Computed values

compound & space group & case & theory & cell volume per atom [Å3/atom] & experiment \\
\hline
CuCo$_2$O$_4$ & R3m, no. 160 & +3% [0001] uniaxial strain & MACE-MPA-0 (machine-learned potential) & 10.1 & - \\
IrAuGe$_2$ & Pmn2$_1$, no. 31 & - & PBEsol & 16.6 & - \\
Zn$_3$STe$_2$ & C222, no. 21 & (001) in-plane biaxial strain of +2.4% & Stillinger-Weber (force field) & 25.9 & - \\
NiO & P4/nmm, no. 129 & - & LDA & 9.4 & NiO (Fm-3m): volume 9.11 Å³/atom (diffraction) \\
CuAg3Cl4 & P-43m & - & PBE & 25.5 & - \\
VFe$_4$ & Fmmm, no. 69 & - & PBEsol & 11.1 & - \\
MgZnTe$_2$ & P3m1, no. 156 & - & LDA & 30.1 & - \\
CdHgZn$_2$S$_4$ & P3m1, no. 156 & (0001) in-plane biaxial strain of -3% & PBE & 22.3 & - \\
CeYCo$_6$B$_4$ & P6/mmm, no. 191 & (0001) in-plane biaxial strain of +1.5% & PET-OMat-S (machine-learned potential) & 11.1 & - \\
InAlPSb & Pmm2 & - & PBE & 27.8 & - \\
In$_4$P$_3$N & P$\bar{4}$3m, no. 215 & - & rVV10 & 23.8 & - \\
AuAlTe2 & P3m1 & -1.2% biaxial strain in the (0001) plane & MACE-MPA-0 (machine-learned potential) & 31.2 & - \\
GeSiCSn & Pmm2, no. 25 & - & PET-MAD-S 1.6 (machine-learned potential) & 18.1 & - \\
CuBiH$_4$ & Cmmm, no. 65 & at 4 gigapascals & rev-vdW-DF2 & 10.6 & - \\
Co$_3$Ge$_2$ & P$\bar{6}$m2, no. 187 & +1.5% [0001] uniaxial strain & CHGNet 0.3.0 (machine-learned potential) & 13.0 & - \\
GeC & P6$_3$/mmc, no. 194 & - & PET-OMat-S+D3(BJ) (machine-learned potential) & 18.3 & - \\